r2SCAN meta-GGA run on Au2CuBi (Fm-3m) finished: volume = 19 Å^3/atom
LDA+U run on CuNiO2 (C2/m), ↑↑ spin arrangement finished: volume = 9 Å^3/atom
r2SCAN meta-GGA run on Pt4Au2Ag3 (C2/m) finished: volume = 16 Å^3/atom
PET-OMAD-S (machine-learned potential) run on TaV3Cu2 (P1) finished: volume = 13 Å^3/atom
PET-OMAD-S (machine-learned potential) run on ScNbN2 (P63/mmc) finished: volume = 11 Å^3/atom
DFT (PBEsol) run on NaSnCl3 (Cm) finished: volume = 29 Å^3/atom
SevenNet-0 (machine-learned potential) run on As (Pm-3m) finished: volume = 20 Å^3/atom; vs experiment: As (R-3m): volume 21.53 Å³/atom (diffraction)
r2SCAN meta-GGA run on AlGa3N2As2 (R3m) finished: volume = 17 Å^3/atom
HSE06 hybrid DFT run on Sr2ZrSnO6 (C2/m) finished: volume = 14 Å^3/atom
AM05 run on SrAl2SnO6 (P4/mmm) finished: volume = 10 Å^3/atom
DFT (PBEsol) run on Mg4ZrAg5 (P4/mmm) finished: volume = 18 Å^3/atom
PET-OMAD-S (machine-learned potential) run on PdSe2 (Pa-3), at 4 GPa finished: volume = 19 Å^3/atom; vs experiment: PdSe2 (Pbca) at ambient pressure: volume 21.20 Å³/atom (diffraction)